{"formula": "monoclinic Lu2AlSn3O6", "sg": "C2/m", "xc": "DFT-HSE06", "formation energy [eV/atom]": -2.29}
{"formula": "rhombohedral RaCaSe2", "sg": "R-3m", "xc": "DFT-PBEsol", "computed minimum vertical band gap [eV]": 2.252}
{"formula": "YAuInGa4", "sg": "P4/mmm", "xc": "SevenNet-0 (machine-learned potential)", "elastic constant C44 [GPa]": 5.35, "Voigt-Reuss-Hill Poisson ratio ν_VRH": 0.437, "longitudinal sound velocity v_l (polycrystalline) [km/s]": 3.108, "S-wave velocity of the polycrystalline material [km/s]": 1.039, "Debye temperature from elastic constants [K]": 128.3}
{"formula": "tetragonal Cs2NiF5", "sg": "P4/mmm", "case": "-2.4% uniaxial strain along [001]", "xc": "sX-LDA", "largest local spin magnetic moment μ_spin [μB]": 1.233}
{"formula": "β-gallium(II) sulfide", "xc": "r2SCAN+D3(BJ)", "computed minimum vertical band gap [eV]": 2.224, "observed": "smallest direct gap = 3.05 eV"}
{"formula": "tetragonal InGaAl2P4", "sg": "P-42m", "case": "+2.4% uniaxial strain along [001]", "xc": "TM", "elastic strain energy [meV atom⁻¹]": 2.671, "uniaxial stress σ (positive in tension) [GPa]": 1.825}
{"formula": "monoclinic TaSnSi2CGe3", "sg": "Cm", "xc": "DFT-r2SCAN", "volume [A^3/atom]": 20.9}
{"formula": "Hf2GaSb3", "sg": "P-4m2", "xc": "DFT-r2SCAN", "volume [A^3/atom]": 22.1}
{"formula": "CdZn3O4", "sg": "R-3m", "case": "on the lattice of MgZn3O4", "xc": "DFT-HSE06", "computed electronic band gap [eV]": 2.30, "observed": "CdZn3O4 (alloy, P63mc): band gap = 2.46 eV (film, near-band-edge luminescence)"}
{"formula": "rhombohedral InGa4AsP4", "sg": "R3m", "xc": "PET-OMat-S (machine-learned potential)", "volume [A^3/atom]": 22.5}
{"formula": "rhombohedral Co3Si2", "sg": "R-3m", "xc": "DFT-r2SCAN", "total magnetic moment per atom [μB per atom]": 0.33}
{"formula": "orthorhombic LiTiNO", "sg": "Pmmn", "xc": "DFT-PBEsol", "S-wave velocity of the polycrystalline material [km/s]": 5.334, "Debye temperature from elastic constants [K]": 844.6}
{"formula": "polar orthorhombic hafnium oxide", "sg": "Pca2_1", "case": "+2% biaxial strain in the (100) plane", "xc": "DFT-PBEsol", "lowest zone-centre optic mode frequency (negative when imaginary) [cm-1]": 111.8, "mean phonon thermal conductivity κ_ph at a temperature of 300 K [W/(m K)]": 8.888, "Tr(κ_L)/3 at room temperature with zero isotopic mass variance [W/(m K)]": 8.908, "observed": "unstrained HfO2 (phase not stated): thermal conductivity = 1.14 W/(m K) (298 to 698 K)"}
{"formula": "GeGa2O4", "sg": "Ama2", "case": "+2% biaxial strain in the (010) plane, other dimensions held", "xc": "DFT-r2SCAN", "computed electronic band gap [eV]": 3.71}
{"formula": "Ru5IrNi3", "sg": "P31m", "xc": "PET-OMat-S (machine-learned potential)", "lowest zone-centre optic mode frequency (negative when imaginary) [cm-1]": 107.5}
{"formula": "L12 Co3Pt", "xc": "AM05", "total magnetic moment per atom [μB per atom]": 1.39}